First-principles data

At the r2SCAN level, Ag3CuTi4Zr4 in Cm ((010) biaxial strain, ε = +1.5%) shows a unit-cell edge length a of 8.973 Å, a b of 8.680 Å, a unit-cell edge length c of 6.255 Å, a crystallographic density D_x of 6.888 g cm⁻³, a mean nearest-neighbor separation of 2.814 Å and a min. Zr–1NN distance of 2.934 Å. At the r2SCAN level, Ta3Si in I-4 shows a unit-cell edge length a of 10.26 Å, a unit-cell edge length c of 5.116 Å, a crystallographic density D_x of 14.10 g cm⁻³ and a mean nearest-neighbor separation of 2.583 Å. In the lab, Ta3Si (PTi3 type, P42/n) shows a density of 14.11 g/cm³. At the r2SCAN level, Y3Ru2In in P4/mmm shows a unit-cell edge length a of 3.466 Å, a unit-cell edge length c of 10.96 Å, a crystallographic density D_x of 7.365 g cm⁻³, a mean nearest-neighbor separation of 2.987 Å, a min. Y–1NN distance of 2.912 Å and a largest Y–ligand distance in the first coordination shell of 3.466 Å. According to r2SCAN+rVV10, TiOBr in Pmmn has a unit-cell edge length a of 3.363 Å, a b of 4.007 Å, a unit-cell edge length c of 7.956 Å, a crystallographic density D_x of 4.454 g cm⁻³ and a mean nearest-neighbor separation of 2.195 Å. When it is measured, a = 3.487, b = 3.787, c = 8.529 Å (diffraction, on the paper's own axes) and the density is 4.22 g/cm³ (293 K, pycnometry).